Simulation summary

formula  symmetry  case  theory  result  expt.
C₂₂H₁₂N₄  P1̄  -  r2SCAN+rVV10  CBM effective mass 4.10 m0  -
TlCdTeCl  P3m1  -  r2SCAN+rVV10  enthalpy of formation -0.80 eV atom⁻¹  -
intermetallic Ca₂Pd₂Ga  C2/c  -  r²SCAN  calculated electronic band gap 0.00 eV  -
C₇H₁₄ClNS₂Sn  P1̄  Mössbauer hyperfine parameters of 119Sn  r2SCAN+rVV10  δ(Sn) relative to CaSnO₃ or SnO₂ 1.43 mm/s; ΔE_Q(Sn) 3.25 mm/s; V_zz at the Sn nucleus -38.2 ×10²¹ V/m²; EFG asymmetry parameter η at the Sn site 0.40  -
intermetallic Sc₄PdAgZn₂  R3̄m  -  r²SCAN  enthalpy of formation -0.49 eV atom⁻¹  -
AgSn₅As₄ (silver tin arsenide)  I4/mmm  -  r²SCAN  V_zz at the Ag nucleus 2.92 ×10²¹ V/m²; EFG asymmetry parameter η at the Ag site 0.00  -
PbCePa₂O₈ (lead cerium protactinium oxide)  I4̄m2  -  r²SCAN  ΔE(VB1–VB2) 1.98 eV  -
Ag3PbF7  Cm  -  HSE06  calculated lowest direct bandgap 1.75 eV; calculated SOC-corrected band gap 1.62 eV; calculated spin-orbit-corrected direct band-gap energy 1.67 eV  -
RbKHF  R3m  -  HSE06  calculated electronic band gap 4.52 eV  -
TiW  P21/m  -  r²SCAN  real part of the relative permittivity at 633 nm 0.82; imaginary part of the dielectric constant at a wavelength of 633 nm 19  -
Li₅NpSe₅ (lithium neptunium selenide)  C2/m  -  HSE06  calculated electronic band gap 0.92 eV  -
FeWO₄ (iron tungstate)  Cmmm  -  r2SCAN+U  electron effective mass along c 1.4 m0; electron effective mass along [100] 1.9 m0; electron effective mass along b 5.1 m0  -
B19 TiAu  -  -  r²SCAN  largest spin magnetic moment in an atom-centered sphere 0.97 μ_B  ordered moment 0.15 μB (for Ti, at 2 K, by neutron diffraction, on a polycrystal)
K2LiCdBr5  Cmc21  -  r2SCAN+rVV10 shifted to the HSE06 gap  n (E ∥ a, λ = 589 nm) 1.82; refractive index for 589 nm light polarised parallel to the b-axis 1.83; index of refraction along c at a wavelength of 589 nm 1.80  -
intermetallic MgAu₂Bi  P4/mmm  -  r²SCAN  N_5d(E_F) of Au in states/(eV·Au atom) 0.055; N_6s(E_F) of Bi in states/(eV·Bi atom) 0.025; N_6p(E_F) of Bi in states/(eV·Bi atom) 0.46  -
intermetallic Nb₂V₄W₅  P1̄  -  r²SCAN  average volume per atom 15.3 Å³/atom  -